Simulation summary

| Formula | Space group | Case | Theory | Remark | Result | experiment |
|---|---|---|---|---|---|---|
| ordered Sn$_{0.5}$Ge$_{0.5}$O$_{2}$ | No. 14 | - | HSEsol | - | calculated E$_{g}$ 2.4 eV | - |
| beta-NaFeO2-type ZnGeN$_{2}$ | - | +2.4% biaxial strain in the (010) plane | GGA-PBE | - | average volume per atom 12 A^3/atom | unstrained ZnGeN2 (Pna21): volume = 11.40 Å³/atom (diffraction) |
| Sn$_{3}$ZnO$_{4}$ | No. 25 | -1.5% biaxial strain in the (001) plane | PBE+D3(BJ) | - | longest O bond length in the first coordination shell 2.233 Å; (001) out-of-plane strain 0.534 % | - |
| Pb$_{2}$BiNbO$_{6}$ | No. 38 | - | GGA-PBE | - | calculated minimum direct band gap 1.981 eV | - |
| orthorhombic SiS2 | Ibam | +0.8% biaxial strain in the (001) plane | r2SCAN+D4 | - | harmonic average of the effective mass of holes over crystal directions 1.656 m_e; energy relative to the unstrained structure 0.227 meV/atom; mean biaxial stress (tension positive) 0.179 GPa | - |
| ordered NbSSe$_{0.5}$Te$_{0.5}$ | No. 156 | P3m1 order with 31% unlike pairs | PBE+D3(BJ) | doubtful | average DOS within approximately ±0.4 eV of the Fermi level 0.759 states/eV per atom | - |
| Ta$_{2}$O$_{5}$ | No. 139 | - | r²SCAN | doubtful: it includes the strain energy of another functional's geometry | E$_{form}$ -2.9 eV/atom | Ta2O5 (β): formation enthalpy = -489 kcal/mol (powder, 298.15 K, combustion bomb calorimetry) |
| CaAg | No. 63 | - | GGA-PBE | - | average volume per atom 27 A^3/atom | volume = 27.05 Å³/atom (diffraction) |
| ordered Hf$_{0.5}$Ti$_{0.5}$O$_{2}$ | No. 115 | - | GGA-PBEsol | - | calculated density 7.788 g/cc; mean NN distance 1.977 Å; a 3.470 Å; lattice parameter c 5.141 Å; avg. NN distance at the Ti site (4 neighbors) 1.950 Å | Hf0.5Ti0.5O2 (Pbcn): density = 7.21 g/cm³ |
| InSbSTe2 | R3m | - | r2SCAN+rVV10+SOC | without LO-TO splitting | highest-frequency Γ mode without LO–TO splitting 222 cm-1 | - |
| Ga3N2P | P63mc | at 6 GPa | GGA-PBEsol | - | a 3.333 Å; lattice parameter c 16.73 Å; calculated density 5.534 g/cc; mean NN distance 1.990 Å; shortest P nearest-neighbour distance 2.202 Å; longest P bond length in the first coordination shell 2.314 Å | - |
| ordered Mg$_{2}$Si$_{0.5}$Ge$_{0.5}$ | No. 166 | - | GGA-PBE | - | average volume per atom 22 A^3/atom | - |
| Sr$_{2}$ZrSnO$_{6}$ | No. 123 | on the lattice of Sr2TiSnO6 | GGA-PBEsol | - | mean NN distance 2.146 Å; avg. NN distance at the Zr site (6 neighbors) 1.999 Å | - |
| ordered TiCl$_{1.5}$I$_{1.5}$ | No. 38 | -0.5% uniaxial strain along [100] | PBE+D3(BJ) | - | net magnetization 0.0 μB per atom | - |
| BiCuSeO | No. 129 | -2% biaxial strain in the (110) plane | HSE06 | - | calculated E$_{g}$ 1.2 eV | unstrained BiCuSeO (ZrSiCuAs type, P4/nmm): band gap = 0.8 eV (approximate) |
| Pb2Si3C3Sn2 | P3m1 | - | r²SCAN | doubtful: it includes the strain energy of another functional's geometry | E$_{form}$ 0.4 eV/atom | - |
| K$_{4}$ZnP$_{2}$ | No. 166 | -0.5% biaxial strain in the (0001) plane | GGA-PBEsol | - | (0001) out-of-plane strain 0.177 % | - |
| Sb$_{3}$AlAs$_{4}$ | No. 25 | - | GGA-PBE | - | minimum optical phonon frequency ω$_{min}$ at the Γ point (imaginary modes negative) 45.99 cm-1 | - |
| scrutinyite-type SnO$_{2}$ | - | - | r2SCAN+rVV10 | doubtful | harmonic average of the effective mass of holes over crystal directions 2.185 m_e | - |
| NiCuIn | No. 156 | at 15 GPa | RPBE | - | average DOS within approximately ±0.4 eV of the Fermi level 0.459 states/eV per atom | - |
| rhombohedral NaNbO$_{3}$ | No. 161 | - | HSE06@PBE | - | calculated E$_{g}$ 4.8 eV | NaNbO3 (Pbcm): band gap = 3.4 eV (approximate typical value) |
| monoclinic Nb₂WCN₂ | #8 | - | vdW-DF-cx | doubtful: it includes the strain energy of another functional's geometry | ΔE vs. Amm2 order 6.293 meV/atom | - |
| ordered Hf$_{0.5}$Zr$_{0.5}$O$_{2}$ | No. 7 | -1.6% biaxial strain in the (001) plane | PET-OMAD-S (machine-learned potential) | - | average volume per atom 11 A^3/atom | - |
| In$_{2}$ScAlO$_{6}$ | No. 148 | - | SevenNet-l3i5 (machine-learned potential) | - | E$_{form}$ -2.3 eV/atom | - |
| CaSnO$_{3}$ | No. 221 | on the lattice of PbSnO3 | HSE06@PBE | - | calculated E$_{g}$ 2.5 eV | unstrained CaSnO3 (orthorhombic perovskite, Pnma): band gap = 4.4 eV |
| GaNbTe$_{2}$ | No. 164 | - | GGA-PBE | - | average volume per atom 25 A^3/atom | - |
| ordered W$_{0.5}$Mo$_{0.5}$S$_{0.75}$Se$_{1.25}$ | No. 156 | - | PBE+D3(BJ) | - | calculated minimum direct band gap 0.978 eV | - |
| 3C-SiC | No. 216 | +2% biaxial strain in the (111) plane | GGA-PBE | - | minimum optical phonon frequency ω$_{min}$ at the Γ point (imaginary modes negative) 735.2 cm-1; orientationally averaged electronic relative permittivity ε$_{r}$,∞ 7.099; mean long-wavelength refractive index 2.664; birefringence n$_{∥}$ − n$_{⊥}$ relative to the optic axis -0.040 | unstrained SiC (3C, F-43m): electronic permittivity = 6.52; unstrained SiC (6-layer polytype, P63mc): size of the birefringence = 0.043 (at 589 nm, Thibault's sodium-light value); unstrained SiC (cubic, F-43m): refractive index = 2.65 (at 589 nm) |
| wurtzite CdTe | P63mc | - | CHGNet 0.3.0 (machine-learned potential) | - | average volume per atom 37 A^3/atom | CdTe (F-43m): volume = 34.01 Å³/atom (diffraction) |
| ReMn$_{5}$Pt$_{2}$ | No. 123 | +3% biaxial strain in the (001) plane | r2SCAN+rVV10 | - | average DOS within approximately ±0.2 eV of the Fermi level 0.792 states/eV per atom; spin polarisation near the Fermi level 22.68 %; maximum local spin moment 3.869 Bohr magnetons | - |
| fcc Cu | - | +3% biaxial strain in the (110) plane | GGA-PBE | doubtful | (110) out-of-plane strain -2.080 % | - |
| V2TaMoP4 | P-6m2 | - | GGA-PBE | - | E$_{form}$ -0.8 eV/atom | - |